DFT results

A (110) slab of CoPdGeSi (#99) (9.3-Å-thick slab) was studied in GGA-PBE, where its surface energy γ equals 0.85 J/m².
Within GGA-PBEsol, a (110) slab of CoNiSi2 (#26) (11.0-Å-thick slab) is found to have a density of electronic states g(E) within roughly 0.2 eV on either side of the Fermi level of 0.484 states/eV per atom.
Ge substituting for Al in CsAlH4 (Pnma) (1 in 4) was studied in r²SCAN (remark: doubtful: it includes the strain energy of another functional's geometry), where its energy of substitution equals 2.38 eV.
Within GGA-PBE, a (11-20) slab of TaWN2 (#156) (6.1-Å-thick slab) is found to have a density of electronic states g(E) within roughly 0.2 eV on either side of the Fermi level of 0.379 states/eV per atom.
A two-dimensional crystal of CdHgBr4 (#12) (2-layer stack) was studied in PBE+D3(BJ), where its CBM effective mass equals 0.37 m_0.
Cs2AgInCl6 double perovskite (Fm-3m) was studied in DFT-LDA, where its average volume per atom equals 27.0 A^3/atom. As measured, Cs2AgInCl6 (Fm-3m) has a volume of 28.68 Å³/atom (213 K, diffraction).
Within MEAM (force field), a (010) slab of Fe5Co (#65) (12.0-Å-thick slab) is found to have a surface energy γ of 2.37 J/m².
A (110) slab of full-Heusler LiPd2Ge (10.6-Å-thick slab) was studied in GGA-PBEsol, where its WF equals 4.20 eV.
A P substitutional on N (PN) in BC2N (#17) (1-in-8 doping, with -0.8% equibiaxial strain parallel to (010)) was studied in GGA-PBEsol, where its a equals 3.553 Å, its length of lattice vector b equals 3.719 Å, its c equals 3.559 Å, its average distance from the dopant site to its 4 nearest neighbors equals 1.751 Å and its atomic volume change ΔΩ/Ω0 equals 2.222 %.
A (11-20) slab of Sr2N (strontium subnitride) (#166) (5.7-Å-thick slab) was studied in GGA-PBE, where its WF equals 2.26 eV.
TiNbRu2 (#123) was studied in PET-OMat-S (machine-learned potential), where its average volume per atom equals 15.3 A^3/atom.
Within DFT-LDA, a two-dimensional crystal of SnMoS4 (#59) (2-layer stack) is found to have a WF of 6.13 eV.